First-principles data

[LDA] TaW (Cmmm) (remark: doubtful: it includes the strain energy of another functional's geometry): formation energy from the elements = -0.03 eV atom⁻¹
[PBEsol] hcp Al (P63/mmc), (10-10) surface, 9.9 Å film: D(E) averaged from about 0.4 eV below to about 0.4 eV above E_F = 0.464 states/eV per atom
[r2SCAN] HfZr2TiSi4 (Pm), neutral Hf vacancy, 32-atom cell: average outward displacement of the defect's nearest neighbors = -0.049 angstrom, greatest distance moved by any host atom = 0.079 angstrom
[PBE] monoclinic Li2VO3(010) slab (Cc), 4.2 Å thick film: EA = 2.64 eV
[GFN1-xTB (tight binding)] monoclinic ordered In0.4Ga0.4Al0.2As0.8P0.2 (Cm): atomic volume = 23.7 Å³/atom
[PBEsol] rutile hafnium dioxide(001) slab, 4.8 Å thick film: surface formation energy = 2.43 J m-2
[PBE+D3(BJ)+SOC] CuPt-ordered GaP0.5As0.5(11-20) slab, 8.0 Å thick film: EA = 3.98 eV
[PBEsol] monoclinic Na2Zn2S3 (P2_1/c): cell parameter a = 6.887 angstrom, lattice parameter b = 7.056 angstrom, c = 6.917 angstrom
[rev-vdW-DF2] Y4MgZnS8 (F-43m): atomic volume = 23.9 Å³/atom
[PBEsol] monoclinic ordered In0.25Ga0.75N(010) slab (Cm), 6.5 Å thick film: mean distance to the closest neighbouring atom = 1.909 angstrom, slab thickness between the outermost nuclei = 5.172 angstrom, smallest interatomic separation = 1.841 angstrom
[PBE+D3(BJ)] Si2Se3S (P1): atomic volume = 26.4 Å³/atom
[r2SCAN] tetragonal Th2Ag (I4/mcm): D(E) averaged from about 0.2 eV below to about 0.2 eV above E_F = 1.178 states/eV per atom
[PBE] trigonal Li3Cl2Br (P3m1): cell parameter a = 4.013 angstrom, c = 19.30 angstrom
[optB86b-vdW] V3BiSb (R-3m) (remark: doubtful: it includes the strain energy of another functional's geometry): energy of mixing ΔE_mix (reference states: V3Sb2 and V3Bi2, both in space group R-3m) = 19.83 meV atom⁻¹
[revPBE+D3(BJ)] corundum-type In2O3 (R-3c), (0001) surface, 14.6 Å film (remark: doubtful: it includes the strain energy of another functional's geometry): surface formation energy = 1.54 J m-2
[rev-vdW-DF2] CrOCl (Pmmn): largest atomic spin magnetic moment = 2.831 μ_B
[PBEsol] monoclinic TaWMoAs2P (Cm): D(E) averaged from about 0.4 eV below to about 0.4 eV above E_F = 0.442 states/eV per atom
[r2SCAN] C49 hafnium digermanide(001) slab, 9.3 Å thick film (remark: doubtful: it includes the strain energy of another functional's geometry): surface formation energy = 1.19 J m-2
[PBE] monoclinic zirconium oxide(001) slab (P2_1/c), 5.2 Å thick film: valence band maximum below the vacuum level = 6.80 eV
[PBEsol] WSiC2 (P63mc): atomic volume = 11.5 Å³/atom
[PBEsol] δ′-dititanium nitride(001) slab, 4.4 Å thick film: surface formation energy = 1.96 J m-2
[r2SCAN+D3(BJ)] monoclinic MoReS4 (Cc), two-dimensional (2D) nanosheet, 1L: workfunction = 4.52 eV
[r2SCAN0] MgZn3O4 (R3m): calculated max. energy gap near E_F = 3.741 eV, calculated ε(lowest unoccupied) − ε(highest occupied) = 3.741 eV [measured: Mg0.25Zn0.75O (alloy, wurtzite, P63mc): band gap 3.8 eV (film, 300 K, optical absorption)]
[PBE] stannite CCdTS, neutral v_Cd, 32 atoms per supercell, pure elements as reference: E_form = 1.97 eV
[AM05] tetragonal silicon diselenide(110) slab (I-42d), 10.0 Å thick film: valence band maximum below the vacuum level = 6.12 eV
[PET-OMat-S+D3(BJ) (machine-learned potential)] trigonal ordered In0.25Ga0.75Se0.75S0.25 (P3m1), neutral In_Se (site 3 of 3), 32 atoms per supercell, pure elements as reference: E_form = 2.75 eV
[rSCAN] cubic AgCuNiAl (F-43m), neutral v_Cu, 32 atoms per supercell, pure elements as reference (remark: doubtful: it includes the strain energy of another functional's geometry): E_form = 0.76 eV
[PW91] cubic palladium diselenide (Pa-3), P_Se, on 1 of 16 sublattice sites: D(E) averaged from about 0.4 eV below to about 0.4 eV above E_F = 0.547 states/eV per atom
[PBEsol] SnGe3 (R3m), Sb substituting for Ge (next to 4 Ge), under +0.5% of biaxial strain in the (0001) plane ({111} on the underlying cubic axes), 1 in 21: cell parameter a = 4.191 angstrom, c = 20.67 angstrom, average distance from the impurity site to the 4 nearest atoms = 2.696 angstrom, relative change in volume per atom = 1.114 %
[MACE-MPA-0 (machine-learned potential)] magnesite (MgCO3) (R-3c), neutral O vacancy, 30-atom cell, from the pure elements: E_form = 5.86 eV
[MS2] YAl3F12 (Im-3m): CBM effective mass = 0.58 m₀
[GFN1-xTB (tight binding)] Al2AsP (P-4m2): atomic volume = 21.4 Å³/atom